Simulation summary

When CrSBr (Pmmn) is measured, the ordered moment is 3.09 μB (orthorhombic FeOCl-type, for Cr, 1.8 K, neutron powder diffraction).
Task: estimate the vdW-DF-C09 result for CrSBr (space group Pmmn, #59).
Answer: largest spin moment on one atom 3.029 μB